Crystal & Space group & System & lab value & Method & Remark & Result \\
\hline
CsO$_8$Te$_3$Y & #148 & - & a = 7.377, c = 28.933 Å (298 K, diffraction) & DFT-PBE & - & lattice constant a 7.452 Å; lattice constant c 29.565 Å \\
GdN & #225 & - & volume 15.62 Å³/atom (diffraction) & HSEsol & - & volume 15.1 Å³ per atom \\
orthorhombic K$_3$S$_4$Sb & - & - & - & r2SCAN-L & - & formation energy -1.03 eV per atom \\
NaInTe2 & I4/mcm & - & - & r2SCAN0 & - & formation energy -0.83 eV per atom \\
half-Heusler PtSnTi & - & - & a = 6.16 Å (diffraction) & B3LYP & - & lattice constant a 6.244 Å \\
tetragonal Be$_{12}$Ti & - & - & - & DFT (LDA) & - & elastic constant C33 319 GPa; elastic constant C44 137 GPa; elastic constant C66 124 GPa \\
NaCl-type CHf & - & - & a = 4.638 Å & LAK & - & lattice constant a 4.671 Å \\
crednerite CuMnO$_2$ & - & - & volume 11.38 Å³/atom (diffraction) & PBE0 & - & volume 11.6 Å³ per atom \\
delafossite CuLaO$_2$ & #166 & - & volume 18.10 Å³/atom (diffraction) & BLYP & - & volume 19.0 Å³ per atom \\
zinc-blende HgSe & #216 & - & a = 6.085 Å (zincblende, 293 K) & DFT-r2SCAN & - & lattice constant a 6.188 Å \\
B$_{10}$Ba$_2$O$_{17}$ & #2 & - & - & r2SCAN0 & - & lattice constant a 6.701 Å; lattice constant b 9.882 Å; lattice constant c 10.053 Å; cell angle α 76.18 degrees; cell angle β 82.78 degrees; cell angle γ 72.90 degrees \\
B$_4$Cr$_3$ & #71 & - & a = 2.949, b = 2.992 Å (powder, X-ray diffraction, on the paper's own axes) & RPBE & - & lattice constant a 2.954 Å; lattice constant b 2.939 Å; lattice constant c 13.088 Å \\
CsIO3 & R3m & on the r2SCAN structure & band gap 4.2 eV (powder) & r2SCANh & - & theoretical least direct gap 4.20 eV \\
C & #227 & - & bulk modulus 442 GPa (diamond, isothermal) & PET-OMAD, Reuss's bound at 300 K, on a structure that the potential relaxed and DFT didn't & - & bulk modulus 407 GPa \\
Au$_2$Zr & #139 & - & - & PBE+D3 & - & volume 18.4 Å³ per atom \\
antifluorite Na$_2$Te & - & - & volume 32.60 Å³/atom (diffraction) & r2SCANh & - & volume 32.1 Å³ per atom \\
åkermanite (Ca$_2$MgO$_7$Si$_2$) & - & - & C11 175 GPa (295 K, piezoelectric resonance), C13 66 GPa (295 K, piezoelectric resonance) & r2SCAN+rVV10 & - & isotropic shear modulus 42.7 GPa; isotropic Young's modulus 112 GPa; isotropic Poisson's ratio 0.313; elastic constant C11 163 GPa; elastic constant C12 89.3 GPa; elastic constant C13 57.4 GPa \\
3C-CSi & #216 & - & volume 10.35 Å³/atom (diffraction) & PBEsol, at 300 K with vibrations, on the crystal relaxed again in that & - & volume 10.4 Å³ per atom \\
ZrSiS & P4/nmm & - & highest zone-centre phonon 347 cm⁻¹ (tetragonal PbFCl-type, single crystal, 300 K, Raman spectroscopy) & r2SCAN+rVV10 & without LO-TO splitting & highest zone-center phonon 348 cm⁻¹ \\
rutile O$_2$Ti & - & - & refractive index 2.903 (rutile, at 589 nm, higher of two principal indices), size of the birefringence 0.28 (rutile, at 589 nm) & revPBE+D3 & of the electrons alone, at long wavelengths & refractive index 2.79; birefringence 0.241 \\
TlBiS2 & R-3m & - & volume 26.59 Å³/atom (295 K, diffraction) & DFT-HSE06 & - & volume 27.3 Å³ per atom \\
monoclinic NaS$_2$Sb & #15 & - & NaS2Sb (P-1): volume 23.95 Å³/atom (diffraction) & vdW-DF-cx & - & volume 23.6 Å³ per atom \\
monoclinic Bi$_3$FeMo$_2$O$_{12}$ & - & - & - & r2SCAN0 & - & lattice constant a 16.870 Å; lattice constant b 11.616 Å; lattice constant c 5.249 Å; cell angle β 107.21 degrees \\
Co2VGa & Fm-3m & - & - & revPBE+D3 & - & spin moment of Co 0.92 μB; spin moment of V 0.22 μB \\